Simulation summary

Formula & Space group & System & expt. & Functional & Remark & Average volume per atom [Å3/atom] \\
\hline
Mo$_2$Ag$_3$Co$_3$ & Amm2 & +3% [010] uniaxial strain & - & PBEsol & - & 14 \\
Sn$_3$Ge$_2$Si$_3$ & P3m1 & 3 GPa & - & GFN1-xTB (tight binding) & - & 25 \\
Sc$_2$GaAlN$_4$ & I$\bar{4}$ & -3% [110] uniaxial strain & - & MACE-MPA-0 (machine-learned potential) & - & 13 \\
TaV$_5$Rh$_2$ & P$\bar{4}$m2 & - & - & PBEsol & - & 14 \\
C52H32N6 & P-1 & - & volume 10.63 Å³/atom (295 K, diffraction) & r2SCAN+D3(BJ) & doubtful: the cell isn't fully relaxed & 10 \\
MnSi$_6$ & Cmcm & - & - & PBEsol & - & 14 \\
Ba4SnGe3O12 & P1 & +1% biaxial strain in the (001) plane & - & HSE06 & - & 18 \\
BiS$_2$ & C2/m & - & - & HSE06+D3 & - & 28 \\